Computed values

Task: estimate the r2SCAN+U result for MgCoF6 (space group No. 148) (remark: the magnetic order is undecided).
Answer: net spin moment 0.00 μB per atom

Task: estimate the r2SCAN meta-GGA result for CuPN2 (space group I-42d).
Answer: E_f -0.27 eV/atom

Task: estimate the r2SCAN meta-GGA result for TiCo4Al3 (space group No. 166).
Answer: bulk elastic modulus 174 GPa

Q: What does strained cells' levels (r2SCAN, without spin-orbit coupling) give for Mg2ZnO3 (space group No. 164)?
A: The conduction-band deformation potential is 7.0 eV.

Q: What does r2SCAN meta-GGA give for the (011) face of Sr3LaFe2Ta2O12 (space group No. 1)?
A: The surface energy per unit area is 1.08 J/m2.

Q: What does QSGW with the vertex give for GaAl4Sb5 (space group Imm2)?
A: The Eg (QSGW with vertex corrections) is 1.83 eV and the lowest direct QP bandgap (QSGW incl. vertex correction) is 2.03 eV.
In experiments on Al0.8Ga0.2Sb (alloy, F-43m), the band gap is 1.49 eV (300 K, cast ingot, p-type 8.6e17 to 2.8e18 cm-3, optical).

Task: estimate the Meep, on r2SCAN+U with the gap of HSE06 result for K2Fe4O7 (space group No. 162).
Answer: polarization extinction ratio (PER) of the wire grid at 248 nm 20.8 dB and optical transmission through the wire-grid polarizer (WGP) at 248 nm 53 %

Task: estimate the r2SCAN meta-GGA result for cubic distrontium silicide.
Answer: mean atomic volume 37.0 Å³/atom
Measurements on Sr2Si (Pnma) find a volume of 33.35 Å³/atom (diffraction).